Calculated properties

compound  space group  experiment  functional  unit-cell parameter a [Å]  b-axis length [Å]  lattice constant c [Å]
PdGd  Cmcm  a = 3.736, b = 10.55, c = 4.548 Å (diffraction, on the paper's own axes)  r²SCAN  3.796  10.709  4.536